Computed values

formula	symmetry	system	functional	remark	result	expt.
HfNbPd	P4/nmm, #129	(100) facet, 6.8 Å thick film	HSE06	doubtful: it includes the strain energy of another functional's geometry	surface energy 2.25 J/m²	-
SrScP	-	(100) film, about 10 Å thick (on the ordered crystal's own axes), with Sn for the outermost Sc	HSE06	-	work function 3.20 eV	-
MnPd9Ag2	P4/mmm	Co substituting for Pd (site 1 of 4), 1 in 18	PET-OMat-S (machine-learned potential)	-	substitution energy 0.43 eV	-
KTlCl4	I41/a	(101) surface, 12.6 Å film	HLE17	-	theoretical smallest direct gap 3.033 eV	-
Fe4Al3Si	P4/mmm, #123	lead at the aluminum position (14-fold site), 1/12 substitution	optB86b-vdW	-	density of states within about 0.4 eV of the Fermi level 0.986 states/eV per atom; spin polarisation near the Fermi level -32.98 %; net spin moment of the cell 5.128 μB; largest spin moment on one atom 0.579 μB	-
Co2Ag	P-3m1, #164	-	PBEsol+DMFT	-	largest lasting moment of a d shell in the paramagnet 1.055 μB; largest instantaneous moment of a d shell 1.700 μB; mass enhancement of the quasiparticles 2.745	-
modified spinel zinc silicate	-	-	r2SCAN0	-	theoretical widest gap near the Fermi level 5.550 eV; theoretical gap between filled and empty levels 5.550 eV	Zn2SiO4 (willemite, R-3): band gap 5.4 eV
RuIr3S8	R-3, #148	-	HSE06	doubtful: it includes the strain energy of another functional's geometry	energy of mixing from IrS2 and RuS2 in the Pa-3 structure 23.00 meV/atom	-
YAlO3 (yttrium orthoaluminate)	Pnma, #62	lead at the aluminum position, 1/8 substitution	TASK	-	net spin moment of the cell 1 μB; largest spin moment on one atom 0.317 μB	-
TiGe2	P6222	-	r²SCAN	-	volume 15.8 Å³ per atom	TiGe2 (Fddd): volume 15.97 Å³/atom (diffraction)
Pt2AuSn4	R-3m, #166	(0001) facet, 9.2 Å thick film	r²SCAN	-	mean distance to the nearest neighbour 2.741 Å; distance between the film's outermost nuclei 7.324 Å; shortest distance between two atoms 2.704 Å	-
BaCa2Sn	Cmcm, #63	(001) facet, 9.0 Å thick film	HSE06	-	density of states within about 0.2 eV of the Fermi level 0.938 states/eV per atom	-
RbLiSnCl6	P312, #149	-	GGA-PBEsol	doubtful	hole mass (harmonic mean over directions) 5.495 m_e	-
D03 triiron aluminide	-	calcium at the iron position (next to 4 Al and 4 Fe), 1/24 substitution	r²SCAN	doubtful	substitution energy 2.74 eV	-
SrAu6Si	R-3m, #166	(10-10) facet, 5.8 Å thick film	vdW-DF2	-	work function 4.44 eV	-
LiCaSb	Pnma	(001) surface, 16.4 Å film	r²SCAN	-	ionization potential 2.79 eV	-
tetra-auricupride (AuCu)	-	chromium at the copper position, 1/16 substitution	MACE-MPA-0 (machine-learned potential)	-	substitution energy 0.58 eV	-
B4 magnesium selenide	-	rhodium at the magnesium position, 1/24 substitution	r²SCAN	-	lattice constant a 4.217 Å; lattice constant c 6.813 Å; mean distance from the doped site to its 4 nearest neighbours 2.535 Å; change in volume per atom -0.236 %	-
ordered Si1.5Ge0.5C	P-4m2, #115	neutral carbon self-interstitial, 48-site supercell, all Δμ = 0 relative to the elemental phases	HSE06	doubtful: it includes the strain energy of another functional's geometry	defect formation energy 2.85 eV	-
Au6Ag2Ge	Cmmm, #65	neutral silver antisite on the gold site (next to 2 Ag, 7 Au and 2 Ge), 27-atom simulation cell	GGA-PBEsol	doubtful: the cells may differ in a second way, such as a distortion that only some of them made, so their differences needn't come from the stated change	density of states within about 0.4 eV of the Fermi level 0.318 states/eV per atom	-
TiNi2Pd	P4/mmm, #123	-	MS0	-	theoretical band gap 0.00 eV	-
Nb6Mo5Cu	Immm	-	GGA-PBEsol	-	bulk modulus 221 GPa	-
ordered Ta0.5Nb0.5Pt2Al5	Cmmm, #65	-	HSE06	-	bulk modulus 148 GPa	-
MgPdGa	P-62m, #189	(10-10) facet, 8.5 Å thick film	r²SCAN	-	surface energy 1.13 J/m²	-